Computed values

Sr3HfTiO7 (space group I4mm), -1% biaxial strain in the (110) plane by PBEsol => cell volume per atom 13.5 Å^3/atom
Hf3Nb2C5 (space group R-3m, rhombohedral), under 2.5 GPa pressure by PET-OMAD-S (machine-learned potential) => cell volume per atom 11.6 Å^3/atom
ZnBi2GeO6 (space group R3, rhombohedral) by PBEsol => cell volume per atom 12.2 Å^3/atom
TmMo2Fe10 (space group Immm, orthorhombic) by PBE => cell volume per atom 13.1 Å^3/atom
ordered Sb2Se0.5Te2.5 (space group C2/m, monoclinic), uniaxial [100] strain of -0.5% by LDA => cell volume per atom 30.0 Å^3/atom
MnCoNi2 (space group Pmmm), -3% uniaxial strain along [100] by PBEsol => cell volume per atom 10.5 Å^3/atom
MgCdZn2O4 (space group Pm, monoclinic) by SevenNet-l3i5 (machine-learned potential) => cell volume per atom 13.4 Å^3/atom
In3Al2GaP3As3 (space group Cm, monoclinic) by PBEsol => cell volume per atom 24.1 Å^3/atom
GaPO4 (space group I-4, tetragonal), uniaxial [110] strain of +3.6% by PBEsol => cell volume per atom 15.4 Å^3/atom [measured: unstrained GaPO4 (P3121): volume 12.74 Å³/atom (293 K, diffraction)]
LiAlNbP3 (space group Ama2, orthorhombic) by PET-MAD-S 1.6 (machine-learned potential) (remark: doubtful: it relaxed to a cell whose proportions differ from the given one's by over 8%) => cell volume per atom 20.0 Å^3/atom
CsPbBr2Cl (space group P4/mmm, tetragonal), +2% (110) biaxial strain by AM05 => cell volume per atom 40.1 Å^3/atom
ordered W0.25Mo0.75S2 (space group P-6m2, hexagonal), -2% (0001) biaxial strain by PBE+D3(BJ) => cell volume per atom 16.7 Å^3/atom